Simulation summary

DFT (r2SCAN) predicts that Ti2Sn3O10 in Cmm2, #35 (remark: without LO-TO splitting) has a highest phonon wavenumber at q = 0 (without LO–TO splitting) of 780 cm⁻¹. DFT (r2SCAN) gives CaMgF4 in C2/c, #15 (remark: without LO-TO splitting) a highest phonon wavenumber at q = 0 (without LO–TO splitting) of 499 cm⁻¹. r2SCAN+rVV10 gives Na2Zr(OH)6 in P-3, #147 (remark: without LO-TO splitting) a highest phonon wavenumber at q = 0 (without LO–TO splitting) of 3665 cm⁻¹. r2SCAN+rVV10 gives Zn3MnS4 in P3m1, #156 (remark: without LO-TO splitting) a highest phonon wavenumber at q = 0 (without LO–TO splitting) of 346 cm⁻¹. r2SCAN+U predicts that åkermanite-type Sr2CoSi2O7 (remark: without LO-TO splitting) has a highest phonon wavenumber at q = 0 (without LO–TO splitting) of 1010 cm⁻¹. DFT (r2SCAN) predicts that BaZn(BO3)F in P-6, #174 (remark: without LO-TO splitting) has a highest phonon wavenumber at q = 0 (without LO–TO splitting) of 1252 cm⁻¹. r2SCANh gives In2AlN3 in Cmc21 (remark: without LO-TO splitting) a highest phonon wavenumber at q = 0 (without LO–TO splitting) of 706 cm⁻¹. r2SCANh gives MgZnTi2O6 in R3, #146 (remark: without LO-TO splitting) a highest phonon wavenumber at q = 0 (without LO–TO splitting) of 724 cm⁻¹. r2SCAN+rVV10 gives Tl2ZnSnS4 in I-42m, #121 (remark: without LO-TO splitting) a highest phonon wavenumber at q = 0 (without LO–TO splitting) of 365 cm⁻¹. r2SCANh predicts that rhombohedral lead metaniobate in R3m, #160 (remark: without LO-TO splitting) has a highest phonon wavenumber at q = 0 (without LO–TO splitting) of 937 cm⁻¹. r2SCAN+U gives trivanadium pentoxide in P2/c, #13 (remark: without LO-TO splitting) a highest phonon wavenumber at q = 0 (without LO–TO splitting) of 745 cm⁻¹. HSEsol gives Na2CdSnS4 in I-4 (remark: without LO-TO splitting) a highest phonon wavenumber at q = 0 (without LO–TO splitting) of 363 cm⁻¹. r2SCAN+rVV10 predicts that CaBi2Te4 in R-3m (remark: without LO-TO splitting) has a highest phonon wavenumber at q = 0 (without LO–TO splitting) of 199 cm⁻¹. r2SCAN+U predicts that MgMnTi2O6 in R3, #146 (remark: without LO-TO splitting) has a highest phonon wavenumber at q = 0 (without LO–TO splitting) of 699 cm⁻¹. PBE0 gives lithium hexafluoroplumbate in P-31m, #162 (remark: without LO-TO splitting) a highest phonon wavenumber at q = 0 (without LO–TO splitting) of 531 cm⁻¹. DFT (r2SCAN) predicts that AlTa2O6 in Cmmm, #65 (remark: without LO-TO splitting) has a highest phonon wavenumber at q = 0 (without LO–TO splitting) of 852 cm⁻¹. hybrid DFT (HSE06) gives SbO(PO4) in C2/c, #15 (remark: without LO-TO splitting) a highest phonon wavenumber at q = 0 (without LO–TO splitting) of 1139 cm⁻¹. r2SCAN+U predicts that fingerite (Cu11V6O26) (remark: without LO-TO splitting) has a highest phonon wavenumber at q = 0 (without LO–TO splitting) of 959 cm⁻¹. PBE0 gives SrS in Pm-3m (remark: without LO-TO splitting) a highest phonon wavenumber at q = 0 (without LO–TO splitting) of 123 cm⁻¹. Measurements on SrS (Fm-3m) find a zone-centre TO phonon of 185 cm⁻¹. r2SCANh predicts that tin niobate in C2/c, #15 (remark: without LO-TO splitting) has a highest phonon wavenumber at q = 0 (without LO–TO splitting) of 913 cm⁻¹. HSEsol gives Ca5Te4Se in I-4m2, #119 (remark: without LO-TO splitting) a highest phonon wavenumber at q = 0 (without LO–TO splitting) of 233 cm⁻¹. hybrid DFT (HSE06) predicts that orthorhombic indium molybdate (remark: without LO-TO splitting) has a highest phonon wavenumber at q = 0 (without LO–TO splitting) of 1036 cm⁻¹. DFT (r2SCAN) predicts that Sr-åkermanite (Sr2MgSi2O7) in P-421m (remark: without LO-TO splitting) has a highest phonon wavenumber at q = 0 (without LO–TO splitting) of 1007 cm⁻¹. Measurements on it find a highest zone-centre phonon of 1006 cm⁻¹ (powder, FT-IR absorption in KBr discs). r2SCANh predicts that NdAgTe2 in P-42_1m, #113 (remark: without LO-TO splitting) has a highest phonon wavenumber at q = 0 (without LO–TO splitting) of 150 cm⁻¹. DFT (r2SCAN) gives scandium arsenate in I4_1/a, #88 (remark: without LO-TO splitting) a highest phonon wavenumber at q = 0 (without LO–TO splitting) of 817 cm⁻¹. r2SCANh gives CdGaSbS in Pca2_1, #29 (remark: without LO-TO splitting) a highest phonon wavenumber at q = 0 (without LO–TO splitting) of 309 cm⁻¹. HSEsol gives Al5As3S3 in Cm, #8 (remark: without LO-TO splitting) a highest phonon wavenumber at q = 0 (without LO–TO splitting) of 436 cm⁻¹. r2SCANh gives Cu2Al2TeSe3 in C2, #5 (remark: without LO-TO splitting) a highest phonon wavenumber at q = 0 (without LO–TO splitting) of 365 cm⁻¹. DFT (r2SCAN) predicts that Ti7Ge3O20 in Cmmm, #65 (remark: without LO-TO splitting) has a highest phonon wavenumber at q = 0 (without LO–TO splitting) of 816 cm⁻¹. PBE0 predicts that Ca2Hf7O16 in R-3, #148 (remark: without LO-TO splitting) has a highest phonon wavenumber at q = 0 (without LO–TO splitting) of 806 cm⁻¹. r2SCAN+U+rVV10 predicts that Ba2S3 in I4_1md, #109 (remark: without LO-TO splitting) has a highest phonon wavenumber at q = 0 (without LO–TO splitting) of 478 cm⁻¹. r2SCAN+U gives WO2F in C2/c, #15 (remark: without LO-TO splitting) a highest phonon wavenumber at q = 0 (without LO–TO splitting) of 934 cm⁻¹.